Computed values

crystal & space group & system & functional & cell volume per atom [Å³/atom] & experiment \\
\hline
AlNbRuTi & F4̄3m & at 5 GPa & GGA-PBEsol & 15.1 & - \\
N₆TaW₄Zr & P3m1 & - & GGA-PBEsol & 10.3 & - \\
Eu3Rh8C6 & Fmmm & - & PBE+U & 13.7 & - \\
MgCdSnGeO6 & R3 & -1.5% biaxial strain in the (0001) plane & r²SCAN & 10.8 & - \\
zinc-blende AsIn & F4̄3m & +2% [111] uniaxial strain & r²SCAN & 28.8 & unstrained AsIn (F-43m): volume = 27.79 Å³/atom (diffraction) \\
B₁₂LaSn & P4/mmm & - & MACE-MPA-0 (machine-learned potential) & 10.4 & - \\
CdZnS2 & P3m1 & +2% biaxial strain in the (10-10) plane & vdW-DF-C09 & 22.7 & - \\
O₇Pb₃Zr₂ & I4/mmm & - & GGA-PBE & 15.5 & - \\